Calculated properties

GGA-PBEsol predicts that ZrVSi₂ in Pmmm, #47 has a V/N of 15.1 Å³ per atom.
GGA-PBE predicts that InMn₂AlSn₂ in P4mm, #99 (spins alternating (100) planes) has a V/N of 20.0 Å³ per atom.
PET-MAD-S 1.6 (machine-learned potential) predicts that MgSnBi2 in R3m has a V/N of 37.5 Å³ per atom.
GGA-PBE gives full-Heusler MnFe₂Si a V/N of 11.0 Å³ per atom. Measurements on it find a volume of 10.92 Å³/atom (diffraction).
LDA predicts that ordered Mg₀.₅Zn₀.₅Se in Pmc2₁, #26 has a V/N of 24.0 Å³ per atom.
GGA-PBE gives CoNiTe₂ in P3̄m1, #164 (at 5 GPa) a V/N of 17.3 Å³ per atom.
GGA-PBEsol gives Ni₂NCl in P3m1, #156 a V/N of 12.8 Å³ per atom.
PET-OMAD-S (machine-learned potential) gives SnPbS₂ in P4/mmm, #123 a V/N of 24.7 Å³ per atom.
GGA-PBEsol predicts that TaW2MoP4 in Cm (+1.6% biaxial strain in the (001) plane) has a V/N of 14.8 Å³ per atom.
GGA-PBEsol gives CuO in P4₂/mmc, #131 (-1.2% biaxial strain in the (001) plane) a V/N of 10.6 Å³ per atom. When unstrained CuO (C2/c) is measured, the volume is 10.13 Å³/atom (diffraction).
GGA-PBE gives ErNiGa in Pnma a V/N of 17.6 Å³ per atom.
GGA-PBE gives SnGeO4 in Pnc2 a V/N of 11.0 Å³ per atom.
GGA-PBE predicts that Li₃VO₄ in Pmn2₁, #31 (+0.8% uniaxial strain along [010]) has a V/N of 10.9 Å³ per atom. In experiments on unstrained Li3VO4 (Pmn21), the volume is 10.65 Å³/atom (diffraction).
r2SCAN+rVV10 gives ordered W₀.₅Mo₀.₅O₃ in Pmn2₁, #31 (+2% biaxial strain in the (010) plane) a V/N of 12.4 Å³ per atom.
PET-OMAD-S (machine-learned potential) gives NiPtAg6Cu8 in Pm a V/N of 13.6 Å³ per atom.
LDA predicts that VNb2MoSi8 in P4/mmm has a V/N of 13.5 Å³ per atom.
PET-MAD-S 1.6 (machine-learned potential) gives TaHfW₂N₄ in Pmm2, #25 (Pmm2 order with 22% unlike pairs) a V/N of 10.6 Å³ per atom.
GGA-PBE gives Cu3CdNiSe4 in P-43m (remark: doubtful) a V/N of 21.7 Å³ per atom.
GGA-PBEsol gives Fe₃Co₃Cd₂C₂ in P4mm, #99 a V/N of 11.0 Å³ per atom.
GGA-PBE gives Li₂TaNbO₆ in R3, #146 (-1% uniaxial strain along [0001]) a V/N of 10.9 Å³ per atom.
GGA-PBEsol predicts that Ba₂Cu₂PSb in P6̄m2, #187 (+2% biaxial strain in the (0001) plane) has a V/N of 26.0 Å³ per atom.
GGA-PBEsol predicts that SnGe2SiO8 in C2 (+3% biaxial strain in the (100) plane) has a V/N of 16.0 Å³ per atom.
MACE-MPA-0 (machine-learned potential) gives Zr₃Si₃N₈ in R3, #146 (-4.5% biaxial strain in the (0001) plane) a V/N of 11.3 Å³ per atom.
AM05 predicts that Cr2SbTe in P-6m2 (+1.2% biaxial strain in the (0001) plane) has a V/N of 20.1 Å³ per atom.